TiCrIr2B2 (P-62m): calculated and measured properties

Lattice constant c
- lab: 3.182 Å (298 K)
- calculated, GGA-PBE: 3.187 Å

Lattice constant a
- lab: 8.55 Å (X-ray diffraction)
- calculated, GGA-PBE: 8.583 Å